Simulation summary

A 2D slab of GeCrTe$_{3}$ was studied in DFT (PBE), where its maximum spin magnetic moment on a single atom equals 2.981 μB.
Within r2SCAN meta-GGA, Na$_{4}$CuVO$_{5}$ [Cmcm, #63] is found to have a maximum spin magnetic moment on a single atom of 0.970 μB.
Within DFT (PBE), Ba$_{2}$CuCrF$_{8}$ [Fmmm, #69] (+1.5% isotropic strain within the (100) plane) is found to have a maximum spin magnetic moment on a single atom of 3.445 μB, an E$_{strain}$ of 1.765 meV per atom and an average in-plane stress (tensile positive) of 1.334 GPa.
Mn3ZnSSe3 [Pm] was studied in DFT (PBE), where its maximum spin magnetic moment on a single atom equals 4.266 μB and its hole effective mass (harmonic mean over directions) equals 0.339 m_e.
Within DFT (PBE), NiTe [P63/mmc] (on the lattice of CrTe) is found to have a maximum spin magnetic moment on a single atom of 0.000 μB.
Within PBE+U, Gd2Mn3Fe12Cu2 [R-3m] is found to have a maximum spin magnetic moment on a single atom of 7.000 μB.
Within DFT-LDA, CoNiTi2O6 [R3] (remark: not the ground state) is found to have a maximum spin magnetic moment on a single atom of 2.497 μB.
Within PBE+U, CsVSe$_{2}$O$_{8}$ [P321, #150] is found to have a maximum spin magnetic moment on a single atom of 1.870 μB.
MgMnO2 [P3m1] was studied in DFT (PBEsol) (remark: not the ground state), where its maximum spin magnetic moment on a single atom equals 4.201 μB, its G$_{Hill}$ equals 28.70 GPa, its VRH-averaged elastic modulus E equals 79.94 GPa, its second-order elastic constant C$_{11}$ equals 163.8 GPa, its second-order elastic constant C$_{12}$ equals 108.3 GPa and its second-order elastic constant C$_{13}$ equals 106.8 GPa.
Within DFT (PBEsol), CrAsO$_{4}$ [Cmcm, #63] (remark: not the ground state) is found to have a maximum spin magnetic moment on a single atom of 2.764 μB.
Within r2SCAN meta-GGA, Ba$_{2}$VO$_{4}$ [P2$_{1}$/c, #14] is found to have a maximum spin magnetic moment on a single atom of 0.900 μB.
Within PBE+U, Li2NiV3O8 [P31c] is found to have a maximum spin magnetic moment on a single atom of 1.790 μB.
Within DFT (PBEsol), MnZrO$_{3}$ [R-3, #148] (+1.6% [1-100] uniaxial strain, lateral dimensions fixed) is found to have a maximum spin magnetic moment on a single atom of 4.394 μB, an E$_{strain}$ of 2.263 meV per atom and a σ (uniaxial, tension positive) of 4.210 GPa.
MnHgSSe [P3m1, #156] (pressure: 1 GPa) was studied in DFT (PBEsol), where its maximum spin magnetic moment on a single atom equals 4.237 μB.
CsCrP$_{2}$Se$_{7}$ [C2, #5] (pressure: 2 GPa) was studied in revPBE, where its maximum spin magnetic moment on a single atom equals 2.676 μB.
TaVSe$_{5}$ [I4mm, #107] (pressure: 0.5 GPa) was studied in DFT (PBE) (remark: doubtful), where its maximum spin magnetic moment on a single atom equals 0.689 μB.
Within r2SCAN meta-GGA, Ba2RuFeO6 [P-3m1] is found to have a maximum spin magnetic moment on a single atom of 4.040 μB.
Within HSE06 hybrid DFT, TiHf$_{2}$NbO$_{8}$ [Cmm2, #35] is found to have a maximum spin magnetic moment on a single atom of 0.738 μB.
Within r²SCAN+rVV10, Fe3GaO6 [R3] is found to have a maximum spin magnetic moment on a single atom of 4.033 μB.
RbCdCrF$_{6}$ [Imma, #74] was studied in PBE+U, where its maximum spin magnetic moment on a single atom equals 2.900 μB.
Cd$_{2}$MnSeTe$_{2}$ [Imm2, #44] (-3% isotropic strain within the (001) plane) was studied in DFT (PBEsol), where its maximum spin magnetic moment on a single atom equals 4.230 μB, its E$_{strain}$ equals 7.581 meV per atom and its average in-plane stress (tensile positive) equals -1.336 GPa.
NiWO$_{4}$ [P2/c, #13] (under uniaxial strain of -2.4% in the [001] direction) was studied in HSE06 hybrid DFT, where its maximum spin magnetic moment on a single atom equals 1.726 μB. In the lab, NiWO4 (P2/c) shows an ordered moment of 2.25 μB (for Ni, by neutron diffraction, on a single crystal).
K6RhCrF12 [R-3m] was studied in DFT-LDA, where its maximum spin magnetic moment on a single atom equals 2.691 μB.
Within DFT (PBEsol), GaFeO$_{3}$ [R32, #155] (remark: not the ground state) is found to have a maximum spin magnetic moment on a single atom of 3.984 μB. In experiments on GaFeO3 (Pc2_1n, Pna21), the ordered moment is 3.9 μB (for Fe, Fe1 site).
Within DFT (PBE), V$_{3}$Ni$_{5}$C$_{2}$ [P4/mbm, #127] is found to have a maximum spin magnetic moment on a single atom of 0.730 μB.
Cs2CoTi2O6 [C2221] was studied in PBE+U, where its maximum spin magnetic moment on a single atom equals 2.670 μB.
Within DFT (PBE), Mo$_{3}$CrB$_{3}$ [Cmcm, #63] is found to have a maximum spin magnetic moment on a single atom of 0.000 μB.
Rb$_{3}$MgCo$_{2}$F$_{9}$ [P4/mmm, #123] was studied in r2SCAN meta-GGA, where its maximum spin magnetic moment on a single atom equals 2.770 μB.
NaNdS2 [R-3m] was studied in r²SCAN0+D4, where its maximum spin magnetic moment on a single atom equals 2.989 μB.
LaNdCuO4 [I4mm] was studied in DFT (PBEsol), where its maximum spin magnetic moment on a single atom equals 2.647 μB.
Li$_{2}$FeO$_{3}$ [Cmc2$_{1}$, #36] (+1% isotropic strain within the (100) plane) was studied in PBEsol0, where its maximum spin magnetic moment on a single atom equals 3.311 μB.
Cu2SbNi3O8 [P63mc] was studied in PBE+U, where its maximum spin magnetic moment on a single atom equals 1.670 μB.